compound; symmetry; system; functional; remark; result; expt.
Li3WO3F3; R3, No. 146; -; WC; doubtful: it includes the strain energy of another functional's geometry; formation energy per atom -2.63 eV atom⁻¹; -
La2TaN3O; Immm; (100) surface, 7.9 Å film; HISS; -; valence band maximum below the vacuum level 3.69 eV; -
Al7As6Sb; R3m; neutral Al vacancy (site 2 of 7), 42-atom cell, from the pure elements; MS1; doubtful: it includes the strain energy of another functional's geometry; E_f 3.07 eV; -
LiCuIn2Se4; I-42m; neutral Se vacancy, 32-atom cell; DD-PBE0; -; "theoretical max. energy gap near EF 0.905 eV; theoretical energy of the lowest unoccupied state relative to the highest occupied state 0.905 eV"; undoped LiCuIn2Se4 (alloy, I-42d): band gap 1.5 eV
Sc8AsP3Se4; R-3m, No. 166; -; SevenNet-0 (machine-learned potential); -; "Hill shear modulus 36.57 GPa; VRH-averaged elastic modulus E 95.52 GPa; second-order elastic constant C11 127.7 GPa; second-order elastic constant C12 54.72 GPa; second-order elastic constant C13 61.43 GPa; second-order elastic constant C33 128.8 GPa"; -
CdSnPAs; P1, No. 1; sulfur incorporated on the phosphorus sublattice, 1 out of 10; DFT-HSE06; doubtful: it includes the strain energy of another functional's geometry; substitutional energy 0.05 eV; -
HfCoNiZn; F-43m; -; DFT-r2SCAN; -; "length of lattice vector a 5.981 angstrom; ρ 11.22 g/cc; mean nearest-neighbor separation 2.590 angstrom; mean nearest-neighbour (NN) distance of hafnium for a coordination number of 8 2.590 angstrom"; -
Cr4BC; I422, No. 97; -; MN12-SX; -; theoretical energy gap 0.00 eV; -
Pt5Se9Te; P1, No. 1; bismuth incorporated on the platinum sublattice (site 5 of 5), 1 out of 10; r²SCAN+rVV10; -; DOS within ~0.4 eV of EF 0.208 states/eV per atom; -
MnAl4; I4/m, No. 87; -; MACE-MPA-0 (machine-learned potential); -; frequency of the lowest Γ-point optical mode (negative values denote imaginary frequencies) 185.5 1/cm; -
Ti2WTa2C5; R-3m, No. 166; -; DFT-r2SCAN; -; "length of lattice vector a 3.105 angstrom; lattice constant c 37.96 angstrom"; -
AlSeI; C2/m; Cl substituting for I, 1 in 12; r²SCAN+D3(BJ); -; "length of lattice vector a 14.95 angstrom; unit-cell edge length b 3.897 angstrom; lattice constant c 7.132 angstrom; mean separation between the doped site and its nearest neighbour (NN) 2.097 angstrom; relative change in mean atomic volume -0.925 %"; -
Mn3PtS8; R-3m, No. 166; atomically thin sheet, thickness of 2 layers; rVV10; doubtful: the gap is so narrow that the bands may be inverted; electron effective mass m* 0.27 m0; -
Cr4NiGaS8; I-4m2; -; r²SCAN+rVV10; -; maximum site-projected spin moment 2.871 μB; -
Ti4MnCo; P2/m, No. 10; -; DFT-PBEsol; -; theoretical energy gap 0.00 eV; -
(100)-oriented InGaAs2 surface; P-4m2, No. 115; slab thickness = 6.2 Å; DFT-r2SCAN; -; valence band maximum below the vacuum level 5.07 eV; -
Mg3Ga; -; (111) slab, thickness ≈ 12 Å, In substituted for the outermost Ga; HISS; -; E_vac − EF 3.80 eV; -
Cd3MnS2Se2; C2/m; -; vdW-DF2; -; mean atomic volume 23.5 Å³ per atom; -
Sr2AuN; P21/m; (010) surface, 7.8 Å film; DFT-r2SCAN; -; electron affinity 2.71 eV; -
Sr2CdO3; Immm; -; DFT-PBEsol; -; mean atomic volume 15.4 Å³ per atom; -
Hf5Ru4Ni; P4/mmm; (110) surface, 9.0 Å film; mTASK; -; DOS within ~0.2 eV of EF 0.597 states/eV per atom; -
U2CuAuSn2; P-6m2; -; DFT-HSE06; -; "DOS within ~0.4 eV of EF 0.479 states/eV per atom; spin polarisation in the vicinity of the Fermi level 11.64 %; maximum site-projected spin moment 2.549 μB"; -
Nb4AlC3; P63/mmc; Cd substituting for Al, 25% Cd; DFT-r2SCAN; -; "length of lattice vector a 3.145 angstrom; lattice constant c 24.47 angstrom; ⟨dNN⟩ (dopant site, 12-fold coordination) 3.112 angstrom; relative change in mean atomic volume 0.992 %"; -
SiS; Cmc21; sheet, 1 layer; DFT-r2SCAN; -; valence band maximum below the vacuum level 5.16 eV; -